Simulation summary

r2SCAN meta-GGA gives LaCdSb2 (space group P4/nmm, No. 129) a formation energy of -0.8 eV per atom. GGA-PBE predicts that barium monoferrite (BaFe2O4) (space group C2, No. 5) has a density of 4.51 g/cm³, an energy above competing phases of 10 meV/atom and a cohesive energy of 5.31 eV/atom. In experiments on BaFe2O4 (hexagonal, P63/mmc), the density is 4.78 g/cm³ (298 K, X-ray). r²SCAN+D4 gives α-mercury sulfide a volume of 24 Å³ per atom. When it is measured, the volume is 23.55 Å³/atom (diffraction). r²SCAN+rVV10 gives CsK2P (space group P-3m1, No. 164) a formation energy of -0.4 eV per atom.